First-principles data

r2SCAN+rVV10 predicts that a random alloy of HfxZr1−xSe2 (x = 0.37) (P-3m1, #164) has an atomic volume of 25.5 Å^3/atom.

r2SCAN+U predicts that a random alloy of CaMoxFe1−xO3 (x = 0.5) (Pnma, #62) has an atomic volume of 11.6 Å^3/atom.

r2SCAN gives Ti4SiC2 (Cmcm) an atomic volume of 12.7 Å^3/atom.

r2SCAN gives karrooite (magnesium dititanate) (Cmcm, #63) an atomic volume of 11.3 Å^3/atom. As measured, it has a volume of 11.37 Å³/atom (diffraction).

r2SCAN gives a random alloy of Sc0.75Mg0.25Pd3 (Pm-3m) an atomic volume of 15.6 Å^3/atom.

r2SCAN gives Nb2P4O15 (P21, #4) an atomic volume of 14.1 Å^3/atom. Experiment gives Nb2P4O15 (P-1) a volume of 13.70 Å³/atom (diffraction).

r2SCAN+rVV10 predicts that ZrNiBi (Cmcm, #63) has an atomic volume of 21.9 Å^3/atom.

r2SCAN predicts that ordered Sc1.5Al0.5N (P63/mmc, #194) has an atomic volume of 14.5 Å^3/atom.

r2SCAN predicts that CrPuO3 (Pnma) has an atomic volume of 11.4 Å^3/atom.

r2SCAN gives CeHf7O16 (P1, #1) an atomic volume of 11.5 Å^3/atom.

r2SCAN gives a random alloy of CoxRh1−xAl (x = 0.5) (Pm-3m, #221) an atomic volume of 12.4 Å^3/atom.

r2SCAN predicts that a random alloy of InxRh1−xN (x = 0.625) (P63mc, #186) (remark: The cell didn't keep the structure that is given, since its atoms lie 0.29 Å (rms) from their sites, so its values are those of a distorted form) has an atomic volume of 14.2 Å^3/atom.

r2SCAN+rVV10 gives a random alloy of HgxZn1−xSe (x = 0.257) (F-43m, #216) an atomic volume of 23.9 Å^3/atom.

r2SCAN+rVV10 gives CuSe2Br (P21/c, #14) an atomic volume of 25.0 Å^3/atom.

r2SCAN+rVV10 predicts that a random alloy of PbxFe1−xS (x = 0.875) (Fm-3m, #225) has an atomic volume of 25.5 Å^3/atom.

r2SCAN gives Ni2Fe3Sn(PO4)6 (R3, #146) an atomic volume of 12.0 Å^3/atom.

r2SCAN predicts that BaSi2O2N2 (Pbcn, #60) has an atomic volume of 13.3 Å^3/atom. In experiments on it, the volume is 13.27 Å³/atom (diffraction).

r2SCAN gives Pd3Se2 (R32) an atomic volume of 18.9 Å^3/atom.

r2SCAN gives a random alloy of Y0.5Sc0.5Ni4As2 (P42/mnm) an atomic volume of 13.5 Å^3/atom.

r2SCAN gives a random alloy of Ti2.5Nb2.5Te4 (I4/m, #87) an atomic volume of 21.9 Å^3/atom.

r2SCAN gives a random alloy of LaYxIn1−xO3 (x = 0.875) (Pnma, #62) an atomic volume of 15.1 Å^3/atom.

r2SCAN+U gives Ba5Mo2O10 (Cc, #9) an atomic volume of 16.8 Å^3/atom.

r2SCAN gives a random alloy of CaxSr1−xSiO3 (x = 0.125) (P-1, #2) an atomic volume of 14.0 Å^3/atom.

r2SCAN+rVV10 gives InGeIBr4 (C2/m, #12) an atomic volume of 37.8 Å^3/atom.